Calculated properties

1. Mg2Lu5Li5O12 [F222]: r2SCANh calculated smallest direct band-gap energy Eg,dir 5.86 eV, ρ 7.11 g/cm^3, energy relative to competing phases 46 meV per atom
2. Ba2Fe2O5 [Imma]: r2SCAN+U calculated smallest direct band-gap energy Eg,dir 2.22 eV
3. cooperite (PtS): HSEsol calculated smallest direct band-gap energy Eg,dir 1.86 eV, calculated electronic band gap Eg with SOC included 1.47 eV, ρ 10.37 g/cm^3, energy relative to competing phases -171 meV per atom [expt.: band gap 0.64 eV (thermal gap), band gap 1.4 eV (powder, diffuse reflectance), density 10.04 g/cm³ (298 K)]
4. Na2LiScO2N6 [Cm]: r2SCANh calculated smallest direct band-gap energy Eg,dir 4.77 eV, ρ 2.50 g/cm^3, energy relative to competing phases 73 meV per atom
5. LuNaCs2F6 [Fm-3m]: HSE06 calculated smallest direct band-gap energy Eg,dir 9.17 eV
6. NiK2F5 [P4/mmm]: HSE06 calculated smallest direct band-gap energy Eg,dir 3.56 eV, ρ 2.88 g/cm^3
7. CrLi2F4 [Immm]: r2SCAN+U calculated smallest direct band-gap energy Eg,dir 3.36 eV
8. SrAg2GeSe4 [I222]: HSE06 calculated smallest direct band-gap energy Eg,dir 0.85 eV